Computed values

DFT-PBE predicts that a (001)-oriented surface of B1 niobium monocarbide (13.4 Å film) has an average nearest-neighbor distance ⟨d<sub>NN</sub>⟩ of 2.183 Å, a height difference between the highest and lowest nuclei in the film of 11.30 Å and a closest atom–atom distance of 2.074 Å. PET-MAD-S 1.6 (machine-learned potential) gives the Re<sub>Mo</sub> defect in molybdenum (Mo) (1 in 32) a substitution energy E<sub>sub</sub> of 0.1 eV. DFT-r2SCAN gives a (101) film of Th2Cu (about 9 Å thick, with Zn for the outermost Cu) a density of states N(E) averaged over approximately E<sub>F</sub> ± 0.2 eV of 1.258 states/eV per atom. DFT-r2SCAN gives the Nb<sub>Ta</sub> defect in TaRe in Cmmm (1 in 16) a substitution energy E<sub>sub</sub> of 0.1 eV. HSE06@PBE predicts that the (110) surface of MgGeP2 in I-42d (6.2 Å film) has a calculated smallest direct gap of 1.256 eV. As measured, bulk MgGeP2 (sphalerite, F-43m) has a band gap of 2.0 eV. DFT-r2SCAN gives LaAg2In in Fm-3m an atomic volume of 23 Å3/atom. Experimentally, LaAg2In (Fm-3m) has a volume of 22.90 Å³/atom (diffraction). DFT-PBEsol predicts that the neutral Cs<sub>i</sub> defect in CsBe<sub>2</sub>BO<sub>3</sub>F<sub>2</sub> in R32 (36-atom cell) has a total spin moment per cell of 1 μB and a maximum local spin moment of 0.250 μB. DFT-r2SCAN predicts that cubic LaTiO3 in Pm-3m has an atomic volume of 12 Å3/atom. Measurements on it find a volume of 12.05 Å³/atom (diffraction).